Computed values

Crystal, Symmetry, Functional, Volume per atom [Å³/atom], lab value
InGaTe2, Pm, HSE06+D3, 31.2, -
Ti2Te, P4/nmm, r²SCAN+rVV10, 21.5, -
rutile SnO2, P42/mnm, r²SCANh, 11.9, volume = 11.91 Å³/atom (diffraction)
ZnAlNOF6, Pnma, r²SCAN+rVV10, 11.6, -
Hf3V, P6_3/mmc, GGA-PBEsol, 19.6, -
Ac2ScAlO6, C2/m, r²SCAN, 12.6, -
Pb2TiSnO6, R3, r²SCAN, 13.0, -
SrZn2Sb2, Pnma, r²SCAN+rVV10, 26.0, SrZn2Sb2 (P-3m1): volume = 27.06 Å³/atom (diffraction)
NaAgAs2, Pna21, HSE, 24.2, -
KGaTe2, Cc, r²SCAN+rVV10, 34.9, -
LiIn4Se5, I4/m, r²SCAN, 23.7, -
Sc6Ni7Ga16, Fm-3m, r²SCAN, 15.0, -
ScHf4GaSb2, I4/mcm, r²SCAN+rVV10, 20.4, -
LiNiGa2, Fm-3m, r²SCAN+rVV10, 12.3, -
Ca2AgO3, P-1, HSE, 13.8, -
Cu16O7, I-43m, r²SCAN, 12.4, -
GaAl4B6, R-3m, LDA, 9.7, -
Ag2Te2O7, Imma, r²SCAN, 12.9, -
Sr2Hf3O8, C2/m, r²SCAN, 15.2, -
YScFe4, F-43m, r²SCAN, 15.6, -
MgCdZn2Te4, Pm, r²SCAN+rVV10, 31.0, -
Sn2S, Imma, r²SCAN, 34.8, -
ZnInAsTe, R3m, r²SCAN+rVV10, 28.2, -
LiSc3O3, Pm-3m, r²SCAN, 12.0, -